Calculated properties

Q: What does CHGNet 0.3.0 (machine-learned potential) give for metallic silver in Fm-3m?
A: The average volume per atom is 18.0 A^3/atom.
Measurements on it find a volume of 17.06 Å³/atom (diffraction).

Task: estimate the GGA-PBE result for ordered Si₀.₅Ge₀.₅ in Fmmm.
Answer: average volume per atom 17.2 A^3/atom

Task: estimate the DFT-LDA result for monoclinic AlNbO4 in C2/m.
Answer: average volume per atom 11.5 A^3/atom

Task: estimate the SevenNet-0 (machine-learned potential) result for Rh₃Te₄ in C2/m.
Answer: average volume per atom 22.5 A^3/atom